Simulation summary

tetragonal CdRbSb in P4/nmm by r2SCAN+rVV10 -> cell volume per atom 33.5 Å³ per atom
La3ONSe2 in C2/m by r2SCANh -> calculated direct gap E_g^dir 2.85 eV, ρ_calc 5.93 g/cm³, energy relative to competing phases 6 meV per atom
Cs2Mn3S4 in Ibam by r²SCAN -> largest local moment 4.13 μ_B, saturation magnetization 0.00 T, energy gain of the FM state over the most stable alternative spin configuration -273 meV per magnetic atom
monoclinic NiCaO3 in C2/m by r2SCAN+U -> formation energy -1.81 eV atom⁻¹
hexagonal SnTi5BS3 in P63mc by PBE -> rigidity modulus 91 GPa, elastic modulus 222 GPa
TlICl4 in Imma by r²SCAN -> calculated energy gap 1.26 eV
tetragonal Nb2CrO6 in P42/mnm by r2SCAN+U -> net magnetic moment μ 0.00 μB/atom
orthorhombic rubidium germyl in Pnma by G0W0 with the Bethe-Salpeter equation (from r2SCAN) -> calculated E_g^opt (G0W0+BSE) 3.92 eV, G0W0-BSE energy of the first direct exciton 3.92 eV, calculated excitonic binding energy entering the optical bandgap 0.66 eV
Gd6FeBi2 in P-62m by r²SCAN -> bulk modulus B_0 56 GPa
monoclinic Mo2VC2 in C2/m by r²SCAN -> bulk modulus B_0 287 GPa
tetragonal thallium hexachlorohafnate in I4/m by PBE -> formation energy -1.58 eV atom⁻¹
cubic NiZn3O4 in Pm-3m by PBE -> largest local moment 1.40 μ_B, saturation magnetization 0.00 T, energy gain of the FM state over the most stable alternative spin configuration -285 meV per magnetic atom
monoclinic lithium hydrogen sulfide in C2 by r²SCAN -> cell volume per atom 15.8 Å³ per atom [lab value: LiHS (Ama2): volume 15.90 Å³/atom (diffraction)]
SnCsBrCl2 perovskite in P4/mmm by HSE06 -> calculated direct gap E_g^dir 0.81 eV [lab value: SnCsBrCl2 (alloy, Pm-3m): band gap 2.42 eV (diffuse reflectance)]
tetragonal IrGaO4 in I41md by r²SCAN -> largest local moment 0.52 μ_B, saturation magnetization 0.00 T, magnitude of the spin polarization at the Fermi level 0.0 %, energy gain of the FM state over the most stable alternative spin configuration -19 meV per magnetic atom
tetragonal PaB4H16 in I-42m by r2SCAN+rVV10 (remark: the magnetic order is undecided) -> largest local moment 0.82 μ_B, saturation magnetization 0.08 T